PET-MAD-S 1.6 (machine-learned potential) predicts that GeSiC2 [P63mc, no. 186] has a bulk modulus of 197 GPa.
GGA-PBE gives niobium zirconium oxide (NbZr3O8) [I4/mmm, no. 139] a bulk modulus of 242 GPa.
GFN1-xTB (tight binding) predicts that indium gallium phosphide (InGa5P6) [P3m1, no. 156] has a bulk modulus of 71 GPa.
GGA-PBE gives Hg2SSe [R-3m, no. 166] a bulk modulus of 60 GPa.
rigid-ion Morse (force field) gives TiSn2SiO8 [P-1, no. 2] a bulk modulus of 236 GPa.
PET-OMat-S (machine-learned potential) gives hafnium zirconium nitride (Hf4ZrN5) [R-3m, no. 166] a bulk modulus of 249 GPa.
SevenNet-0 (machine-learned potential) gives chromium monoselenide (CrSe) [Fm-3m, no. 225] (P = 3 GPa) a bulk modulus of 50 GPa.
r²SCAN predicts that the Au-Zn compound AuZn3 [Pm-3m, no. 221] has a bulk modulus of 116 GPa.
GGA-PBE gives indium gallium aluminum sulfide (In2GaAlS6) [P-6m2, no. 187] a bulk modulus of 74 GPa.
PET-OMAD-S (machine-learned potential) predicts that wurtzite GaBi [P63mc] has a bulk modulus of 39 GPa.
PET-OMAD-S (machine-learned potential) gives wurtzite zinc monosulfide [P63mc, no. 186] a bulk modulus of 75 GPa. In the lab, it shows a bulk modulus of 76.4 GPa (single crystal).
GGA-PBEsol predicts that Au4NBr [P-43m, no. 215] has a bulk modulus of 78 GPa.
SevenNet-l3i5 (machine-learned potential) predicts that Hg4MgSeTe4 [I-4, no. 82] has a bulk modulus of 36 GPa.
PET-MAD-S 1.6 (machine-learned potential) gives AgAlB4C4 [P2/m, no. 10] a bulk modulus of 151 GPa.
PET-OMat-S (machine-learned potential) predicts that palladium copper antimonide (Pd3Cu3Sb2) [Pmm2, no. 25] has a bulk modulus of 126 GPa.
MACE-MPA-0 (machine-learned potential) predicts that yttrium gallium nitride (Y4GaN5) [R-3m, no. 166] has a bulk modulus of 155 GPa.
SevenNet-l3i5 (machine-learned potential) predicts that HgCd3S3Te [Cm, no. 8] has a bulk modulus of 47 GPa.
LDA gives Hg2Zn4Se3Te3 [P3m1, no. 156] a bulk modulus of 65 GPa.
GGA-PBE predicts that TaOTe [Cmmm, no. 65] has a bulk modulus of 132 GPa.
GGA-PBEsol predicts that copper indium aluminum oxide (Cu2InAlO4) [P-3m1, no. 164] has a bulk modulus of 151 GPa.
MACE-MPA-0 (machine-learned potential) gives the Li-Hg compound Li3Hg [Pm-3m, no. 221] (at the lattice parameters of Ag3Hg) a bulk modulus of 19 GPa.
PET-OMat-S (machine-learned potential) gives In2AlSb3 [I-4m2] a bulk modulus of 40 GPa.
GGA-PBEsol predicts that LiGa [Fd-3m] has a bulk modulus of 48 GPa.
GGA-PBE predicts that Sn3SiO8 [R-3, no. 148] has a bulk modulus of 193 GPa.
MACE-MPA-0 (machine-learned potential) predicts that Al2B3As5 [R3m, no. 160] has a bulk modulus of 75 GPa.
GGA-PBE gives the Mn-Al compound Mn3Al [Fm-3m, no. 225] (remark: not the ground state) a bulk modulus of 175 GPa.
MACE-MPA-0 (machine-learned potential) predicts that AgAsS2 [R-3m, no. 166] has a bulk modulus of 69 GPa.
PET-OMAD-S (machine-learned potential) predicts that scandium indium aluminum nitride (Sc4InAlN6) [Cm, no. 8] has a bulk modulus of 205 GPa.
MACE-MPA-0 (machine-learned potential) predicts that strontium barium niobium oxide (SrBaNb2O6) [P4/mmm, no. 123] has a bulk modulus of 163 GPa.
MACE-MPA-0 (machine-learned potential) gives bcc wolfram a bulk modulus of 368 GPa. In the lab, W (Im-3m) shows a bulk modulus of 311 GPa (293 K).
MACE-MPA-0 (machine-learned potential) predicts that zinc indium scandium oxide (Zn2InSc3O8) [R-3m, no. 166] has a bulk modulus of 149 GPa.
PET-OMat-S (machine-learned potential) gives platinum palladium silicide (Pt3PdSi4) [Pm, no. 6] a bulk modulus of 167 GPa.